Simulation summary

[DFT (r2SCAN)] Cd3Sn2MgO6 [P4mm], at 3 GPa: calculated minimum vertical band gap = 0.809 eV
[DFT (PBEsol)] Ba3O9SnTi2 [No. 65] (remark: without LO-TO splitting): highest-frequency Γ mode without LO–TO splitting = 722 cm^-1
[LDA+U] marcasite-type iron diselenide [No. 58], ε_biax = +2% in the (010) plane, all other strains zero (remark: without LO-TO splitting): highest-frequency Γ mode without LO–TO splitting = 330 cm^-1
[DFT (PBE)] ordered Ga0.4Al0.6Sb [No. 119]: density ρ = 4.565 g/cm^3, average nearest-neighbour interatomic distance = 2.695 Å, lattice parameter a = 4.409 Å, cell parameter along the c axis = 31.04 Å, average nearest-neighbor distance at the 4-coordinate Sb site = 2.696 Å
[DFT (PBE)] ordered Sc0.5In0.5N [No. 166], at 6 GPa: mean atomic volume = 12 A^3/atom
[r²SCANh] tetragonal PbTiO3 [P4mm], -1% biaxial strain in the (001) plane: calculated minimum vertical band gap = 3.840 eV
[SevenNet-l3i5 (machine-learned potential)] Mg2N4SiSn [No. 5]: K0 = 141 GPa
[DFT (PBEsol)] LaScGa2O6 [P4/mmm], on the lattice of LaYGa2O6 (remark: doubtful): harmonic average of the effective mass of holes over crystal directions = 1.598 m0
[PBE+D3(BJ)] AlGa4In3S8 [No. 156]: mean atomic volume = 23 A^3/atom
[HSEsol] CoF4Li [No. 14], FM ordering: total magnetic moment per atom = 0.7 μ_B/atom
[PET-OMat-S (machine-learned potential)] MnOSSr [No. 47]: lowest optical-branch frequency at the BZ center (negative for an imaginary mode) = -153.5 cm^-1
[DFT (PBE)] L21 AlMn2V (remark: doubtful): density of states N(E) averaged over approximately EF ± 0.4 eV = 0.677 states/eV per atom, largest local magnetic moment (spin contribution) = 1.424 μB; vs lab value: ordered moment = 1.5 μB (for Mn, give or take 0.3, by neutron diffraction)
[DFT (PBE)] Ga3SSeTe, isolated sheet, biaxially strained in plane by +0.75%: ionization potential = 5.4 eV
[rSCAN] CaIn2 [No. 194]: density of states N(E) averaged over approximately EF ± 0.4 eV = 0.150 states/eV per atom
[HSE06@PBE] ordered In0.5Al0.5N [No. 5], in the unit cell of GaAlN2: calculated band gap = 3.1 eV; vs lab value: In0.5Al0.5N (alloy, wurtzite, P63mc): optical gap = 2.56 eV (film, sputtered on sapphire, degenerate n-type 10^20-10^21 cm-3, Burstein-Moss shifted)
[DFT (PBEsol)] SnZrSi2O8 [I-4m2]: lowest optical-branch frequency at the BZ center (negative for an imaginary mode) = 129.1 cm^-1, average high-frequency dielectric constant = 4.088, zero-frequency electronic refractive index (directional average) = 2.022, optical anisotropy Δn (ne − no) = 0.037
[HSE03] manganese sesquioxide [No. 167], FM ordering (remark: doubtful: a missing or small moment may come from starting with too little spin, or none): largest local magnetic moment (spin contribution) = 1.913 μB; vs lab value: Mn2O3 (Pbca): ordered moment = 3.3 μB (for Mn, 2 K, neutron powder diffraction)
[PET-OMat-S+D3(BJ) (machine-learned potential)] Cr2K3LiO8 [No. 164] (remark: without LO-TO splitting): highest-frequency Γ mode without LO–TO splitting = 961 cm^-1
[WC] Hg2PbSTe2 [No. 156] (remark: doubtful: it includes the strain energy of another functional's geometry): formation enthalpy = -0.1 eV atom⁻¹
[DFT (PBEsol)] zinc-blende gallium antimonide [No. 216], -1% biaxial strain parallel to (001): mean atomic volume = 28 A^3/atom
[PET-MAD-S 1.6+D3(BJ) (machine-learned potential)] Cu2Ga2S3Se [No. 5]: isotropic shear modulus μ (Hill approximation) = 31.87 GPa, VRH-averaged elastic modulus E = 84.13 GPa, Poisson's ratio from the Hill-averaged bulk and shear moduli = 0.320, speed of sound (longitudinal, polycrystalline) = 5.002 km s⁻¹, transverse sound velocity vt of the polycrystalline aggregate = 2.574 km s⁻¹, Debye temperature ΘD from the average sound velocity = 321.2 K
[DFT (r2SCAN)] N3TaW2 [No. 187], uniaxial [0001] strain of -1%: density of states N(E) averaged over approximately EF ± 0.4 eV = 0.369 states/eV per atom
[PBE+D3(BJ)] NbPF [P-6m2]: density ρ = 5.134 g/cm^3, average nearest-neighbour interatomic distance = 2.414 Å, lattice parameter a = 2.893 Å, average nearest-neighbor distance at the 3-coordinate F site = 2.238 Å
[DFT (r2SCAN)] Ag5CuSn2 [No. 25], uniaxial [010] strain of -0.5%: mean atomic volume = 18 A^3/atom
[DFT (PBEsol)] Bi4CaCdMn2 [No. 25] (remark: doubtful: the result may have an error that comes from the set-up or the analysis): average nearest-neighbor distance at the 12-coordinate Cd site = 3.258 Å
[r²SCAN+rVV10] ZrSnSe4 [P-3m1]: calculated band gap = 0.5 eV
[PBE+U] Co4Eu7Ga12In [No. 83]: largest local magnetic moment (spin contribution) = 6.760 μB
[hybrid DFT (HSE06)] Ba3O5Ti [No. 140]: calculated minimum vertical band gap = 4.124 eV
[DFT (PBE)] LaPb2Ru3 [No. 191]: total magnetic moment per atom = 0.2 μ_B/atom
[DFT (PBEsol)] FeMnPt2 [No. 47]: density of states N(E) averaged over approximately EF ± 0.4 eV = 0.684 states/eV per atom, largest local magnetic moment (spin contribution) = 3.529 μB
[PET-MAD-S 1.6 (machine-learned potential)] Br6Cs2GeSn [No. 123]: isotropic shear modulus μ (Hill approximation) = 11.47 GPa, VRH-averaged elastic modulus E = 29.35 GPa, elastic tensor component C11 = 45.96 GPa, elastic tensor component C12 = 9.62 GPa, elastic tensor component C13 = 10.00 GPa, elastic tensor component C33 = 48.82 GPa
[BLYP] HSi3, isolated sheet, biaxially strained in plane by +2%: strain energy per atom = 7.425 meV/atom, average in-plane stress (tensile positive) = 3.649 N/m